## Pd-Hg-Zn compound Pd2HgZn (space group I4/mmm)
PBEsol results
volume: 15.4 Å³/atom

## rubidium titanium bismuth telluride RbTi3Bi3Te (space group R-3m)
r²SCAN results
volume: 28.0 Å³/atom

## PdH (space group F-43m)
r²SCAN results
volume: 9.3 Å³/atom
experimental value: PdH (Fm-3m): volume = 8.12 Å³/atom (diffraction)

## scandium vanadate (space group P-43m)
r²SCAN results
volume: 13.0 Å³/atom
experimental value: ScVO4 (I41/amd): volume = 11.79 Å³/atom (296 K, diffraction)

## LiSr3SbO6 (space group R-3c)
r²SCAN results
volume: 14.1 Å³/atom

## tetragonal lanthanum oxychloride
r2SCAN+rVV10 results
volume: 19.3 Å³/atom
experimental value: volume = 19.46 Å³/atom (diffraction)

## BeTiO3 (space group R-3c)
HSE06 results
volume: 8.9 Å³/atom

## BiCl3 (space group P6322)
r2SCAN+D4 results
volume: 29.0 Å³/atom
experimental value: BiCl3 (Pna21): volume = 27.58 Å³/atom (diffraction)

## Ba-Ni-Pb-Sn compound BaNiPbSn3 (space group Cmcm)
PBE results
volume: 26.8 Å³/atom

## BaCa7Br8F8 (space group Cmm2)
vdW-DF3-opt2 results
volume: 20.4 Å³/atom

## Pt-Zr-Sn compound Pt2ZrSn (space group P63/mmc)
r²SCAN results
volume: 18.8 Å³/atom

## K-Pb compound K2Pb7 (space group P-3m1)
r²SCAN results
volume: 35.0 Å³/atom